With DFT-PBEsol, we obtain for Sc4AlInN6 (C2/m) a V/N of 11 Å^3/atom.

With SevenNet-0 (machine-learned potential), we obtain for Na2PtH4 (I4/mmm) a V/N of 13 Å^3/atom. Measurements on it find a volume of 13.49 Å³/atom (diffraction).